Computed values

compound & symmetry & system & method & calculated Eg^dir [eV] & expt. \\
\hline
Pb2SnTiO6 & Fm-3m, cubic & - & DFT-PBE & 2.530 & - \\
BP (boron monophosphide) & P-6m2, hexagonal & - & rev-vdW-DF2 & 0.803 & BP (F-43m): smallest direct gap 4.25 eV (film, photo- and electroreflectance) \\
HgSO4 (mercury(II) sulfate) & Pmn21, orthorhombic & at the lattice parameters of CdSO4 & HSE03 & 3.705 & - \\
B-ditantalum pentoxide & C2/c, monoclinic & +0.75% isotropic strain within the (010) plane & HSE06@PBE & 5.158 & unstrained Ta2O5 (Amm2): band gap 4.0 eV (powder, diffuse reflectance) \\
GeS & Cmcm & - & HSE06@PBE & 1.413 & GeS (Pnma): smallest direct gap 1.6 eV (single crystal, room-temperature absorption) \\
Al2PBr & R3m, rhombohedral & at the lattice parameters of Ga2PBr & GW (G0W0@PBEsol) & 1.400 & - \\
Sc2SeTe2 & - & nanosheet & DFT-HSE06 & 1.982 & - \\
hexagonal InGaO3 & P63/mmc & +0.5% uniaxial strain along [0001] & HSE06@PBE & 3.352 & unstrained InGaO3 (β-Ga2O3 type, C2/m): band gap 3.3 eV (approximate) \\
Ge5SiN8 & R-3m, rhombohedral & - & DFT-PBEsol & 2.115 & - \\
Ge3Si & R3m, rhombohedral & - & DFT-HSE06 & 1.169 & - \\
SnSi3 & P-4m2, tetragonal & -1% isotropic strain within the (110) plane & DFT-HSE06 & 0.992 & - \\
GeSi2 & Imma & - & DFT-r2SCAN & 1.172 & - \\